Simulation summary

Calculations on CsPbI3 (I4/mcm) with LDA yield a theoretical band-gap energy of 1.40 eV.
Calculations on InAlO3 (Pm-3m) with TASK yield a theoretical band-gap energy of 0.00 eV.
Calculations on Rb2HgTe (Fm-3m) (on the lattice of K2HgTe) with HSE06 yield a theoretical band-gap energy of 2.63 eV.
Calculations on Ba2Ag5LaSe5S (Cm) (+0.5% biaxial strain parallel to (010)) with HSE06 yield a theoretical band-gap energy of 1.99 eV.
Calculations on NaSnGaF6 (P3) (on the lattice of InSnGaF6) with r²SCAN+rVV10 yield a theoretical band-gap energy of 4.65 eV.
With r²SCAN, we obtain for TaW5Rh2 (P-4m2) a theoretical band-gap energy of 0.00 eV.
Calculations on InNiBi (F-43m) with HSE06 yield a theoretical band-gap energy of 0.00 eV.
Calculations on Cd5Be3Se4Te4 (R3m) with HSE06 yield a theoretical band-gap energy of 1.06 eV.
With rVV10, we obtain for AuCOBr (Pmmn) a theoretical band-gap energy of 2.46 eV.
Experiment gives ZnO (P63mc) a band gap of 3.37 eV (wurtzite, bulk). Calculations on wurtzite ZnO (P63mc) with DD-PBE0 yield a theoretical band-gap energy of 2.42 eV.
Calculations on CaZn3SeTe3 (R3m) with evGW0@r²SCAN yield a theoretical band-gap energy of 2.66 eV.
Calculations on HfTaAg (P4/nmm) with HSE03 yield a theoretical band-gap energy of 0.00 eV.
Calculations on LaTi2Si4 (I4/mmm) with HISS yield a theoretical band-gap energy of 0.00 eV.
With HSE06, we obtain for Li2ZnSnSe2Te2 (C2) a theoretical band-gap energy of 1.72 eV.
Calculations on Fr2CuAgTiSe4 (C222) with HSE06 yield a theoretical band-gap energy of 2.24 eV.
When Al2Se3 (α) is measured, the band gap is 3.1 eV. Calculations on dialuminum triselenide (R-3) with sX-LDA yield a theoretical band-gap energy of 1.56 eV.
With HSE06, we obtain for Rb2InBiI6 (R-3) (-1.2% biaxial strain parallel to (11-20)) a theoretical band-gap energy of 1.07 eV.
Calculations on BaCa2SrNb2O9 (P-3m1) with DD-RSH-CAM yield a theoretical band-gap energy of 6.16 eV.
Calculations on La2Rh (Fm-3m) with HSE06 yield a theoretical band-gap energy of 0.00 eV.
With HSE06, we obtain for sodium metaborate (Cmc21) (+3% uniaxial deformation along [010], cell otherwise fixed) a theoretical band-gap energy of 5.88 eV.
With HSE03, we obtain for MnFe2In (Fm-3m) a theoretical band-gap energy of 0.00 eV.
Calculations on CaZrO3 (R-3) with HSE06 yield a theoretical band-gap energy of 6.53 eV.
Calculations on TaIr (Cmmm) (lattice fixed to that of VIr) with HSE12s yield a theoretical band-gap energy of 0.00 eV.
In the lab, unstrained CaSnO3 (R-3) shows a band gap of 4.4 eV (powder, optical absorption). Calculations on calcium metastannate (R-3) (uniaxial strain ∥ [11-20]: -3%) with LDA yield a theoretical band-gap energy of 3.14 eV.
Calculations on TiRuO3 (R-3) with HISS yield a theoretical band-gap energy of 2.41 eV.
With LDA, we obtain for Al3PAs2 (P63mc) (uniaxial strain ∥ [1-100]: -1%) a theoretical band-gap energy of 1.41 eV.
Calculations on K2SrGeCl6 (R3) with evGW0@PBEsol yield a theoretical band-gap energy of 6.14 eV.
With SOGGA11, we obtain for SrZnSn3 (I4mm) a theoretical band-gap energy of 0.00 eV.
With HSE06, we obtain for Cu2Fe2Te3S (C2) (remark: not the ground state) a theoretical band-gap energy of 0.00 eV.
Calculations on Tl2HgSiSe4 (I-42m) (+3% biaxial strain parallel to (100)) with r²SCAN yield a theoretical band-gap energy of 1.37 eV.
With HSEsol, we obtain for Ag2CdGeSe3Te (Cm) (-0.8% biaxial strain parallel to (010)) a theoretical band-gap energy of 0.70 eV.
Calculations on Ag2CdGeSeTe3 (Cm) (uniaxial strain ∥ [100]: -1%) with HSE06 yield a theoretical band-gap energy of 0.56 eV.